At the GGA-PBEsol level, Sn2NiPtHf2 (R3m) ((0001) biaxial strain, ε = -0.75%) shows an εzz (z normal to the (0001) plane) of 0.575 %.

At the r²SCAN level, forsterite (Mg2SiO4) (Pnma) (at 5 GPa) shows a lattice constant a of 10.01 Å, a b-axis lattice constant of 5.891 Å, a c of 4.711 Å, a calculated density of 3.364 g/cm³, an average nearest-neighbor distance of 1.743 Å and a d_min(Mg–first shell) of 2.014 Å. Experiment gives Mg2SiO4 (Pnma) a = 10.201, b = 5.984, c = 4.755 Å (diffraction, on the paper's own axes). Experiment gives Mg2SiO4 (forsterite, Pnma) at ambient pressure a density of 3.2 g/cm³ (specific gravity).